optB86b-vdW gives NiGeSe2 in P4mm a mean Fermi velocity of 4.308 10⁵ m/s. vdW-DF-cx predicts that CsCl-type SiRu (remark: doubtful) has a density of states within about 0.2 eV of the Fermi level of 0.114 states/eV per atom. LDA predicts that CuRh2O4 in Fd-3m has a largest spin moment on one atom of 0.064 μB. As measured, CuRh2O4 (I41/amd) has an ordered moment of 0.56 μB (for Cu, reduced by quantum fluctuations, at 4 K, by neutron diffraction, on a powder). PBEsol gives CdV3N in #221 (remark: doubtful) a formation energy of -0.48 eV/atom. MACE-MPA-0 (machine-learned potential) predicts that MnFeNi in Imm2 (-1.2% biaxial strain in the (001) plane) has an energy relative to the unstrained cell of 3.033 meV/atom and a mean in-plane stress, positive in tension of -3.652 GPa. r²SCAN predicts that Cr2VO6 in #65 has a density of states within about 0.4 eV of the Fermi level of 0.282 states/eV per atom, a spin polarisation near the Fermi level of 98.43 % and a largest spin moment on one atom of 2.435 μB. PBEsol gives Na3BrI2 in P4/mmm a lowest optical phonon at the zone centre (negative if imaginary) of -39.87 cm⁻¹ and a mean electronic relative permittivity of 3.676. SevenNet-0 (machine-learned potential) predicts that Ta2LiKO6 in #155 has a lowest optical phonon at the zone centre (negative if imaginary) of -166.6 cm⁻¹. PBEsol predicts that InPb2VO6 in Amm2 has a calculated band gap of 1.99 eV. HSE06@PBE predicts that a 2D sheet of Bi3SbTe6 (biaxial strain ε∥ = +0.5%) has a calculated band gap of 1.26 eV. r²SCAN predicts that aurostibite (AuSb2) (remark: doubtful) has a density of states within about 0.4 eV of the Fermi level of 0.452 states/eV per atom. HSE06 gives wurtzite InAs in #186 a calculated smallest direct gap of 0.232 eV. Experiment gives InAs (wurtzite, P63mc) a band gap of 0.44 eV (nanostructure, 300 K, polarized photocurrent spectroscopy). PBEsol predicts that zinc-blende InP (biaxially strained by -1% in the (001) plane) has a calculated band gap of 0.35 eV. In the lab, unstrained InP (zincblende, F-43m) shows a band gap of 1.34 eV (300 K). PBE gives NbScO4 in #65 (biaxially strained by -1.2% in the (010) plane) a lattice constant a of 6.613 Å, a lattice constant b of 6.946 Å, a lattice constant c of 3.091 Å, a density of 4.721 g/cm³, a mean distance to the nearest neighbour of 1.988 Å and a shortest distance from Nb to its first shell of neighbours of 1.945 Å. PBE gives cubic ZrBaO3 (biaxially strained by +1.5% in the (001) plane) a static dielectric constant of 126.9. Experimentally, unstrained ZrBaO3 (Pm-3m) has a static permittivity of 43 (ceramic, at 1 MHz). PET-OMat-S+D3(BJ) (machine-learned potential) predicts that PtNa2H6 in #225 (biaxially strained by +3% in the (001) plane) has an energy relative to the unstrained cell of 2.866 meV/atom and a mean in-plane stress, positive in tension of 1.444 GPa. GW (G₀W₀@PBE) gives Ti2CO2 in #119 (at 3 GPa) a calculated smallest direct gap of 1.564 eV. LDA predicts that ordered Mg0.6Zn0.4O in #166 has an electron effective mass of 0.29 m_e. PBE+D3(BJ) predicts that BiIn in #129 has a formation energy of -0.01 eV/atom. MACE-MPA-0 (machine-learned potential) predicts that LaPbAlNbO6 in I-4m2 has a volume of 12.4 Å³/atom. PET-OMat-S (machine-learned potential) gives BaCeNCl3 in Ima2 a lowest optical phonon at the zone centre (negative if imaginary) of -48.77 cm⁻¹. PBE predicts that cubic Mg2Ge has a lattice constant a of 6.422 Å, a density of 3.040 g/cm³ and a mean distance to the nearest neighbour of 2.781 Å. Experimentally, it has a = 6.38 Å (300 K) and a density of 3.09 g/cm³ (298 K). PBEsol predicts that A15 SnZr3 has a density of 7.542 g/cm³, a mean distance to the nearest neighbour of 2.867 Å, a lattice constant a of 5.570 Å and a mean distance from the Sn site to its 12 nearest neighbours of 3.114 Å. Experiment gives SnZr3 (Pm-3n) a = 5.634 Å (beta-W type, Guinier X-ray diffraction). PET-MAD-S 1.6 (machine-learned potential) predicts that ordered Hf0.125Ti0.875Si in #47 (remark: without LO-TO splitting) has a highest zone-center phonon of 393 cm-1. PBEsol predicts that BiCs2AsO4 in #5 has a hole mass (harmonic mean over directions) of 2.237 m_e. PBEsol predicts that PtPb4O6 in #167 has an electron effective mass of 0.39 m_e. PBE+D3(BJ) gives AlPSe4 in I222 a formation energy of -0.32 eV/atom. PBEsol predicts that ilmenite CdTiO3 in R-3 (remark: doubtful) has a hole mass (harmonic mean over directions) of 1.388 m_e. r²SCAN predicts that Mo5B2Si (T2) (at 7.5 GPa) has a change in volume of -2.481 %. PBE gives ordered Sc0.5Ga0.5N in #12 (biaxially strained by +3% in the (001) plane) a lattice constant a of 10.63 Å, a lattice constant b of 3.209 Å, a lattice constant c of 5.293 Å, a density of 5.348 g/cm³, a mean distance to the nearest neighbour of 2.125 Å and a shortest distance from Sc to its first shell of neighbours of 2.134 Å. PBEsol gives MoHfN2 in #187 (at 10 GPa) a volume of 10.4 Å³/atom. PBE predicts that Sn4Cu3Au in #12 has a volume of 20.9 Å³/atom.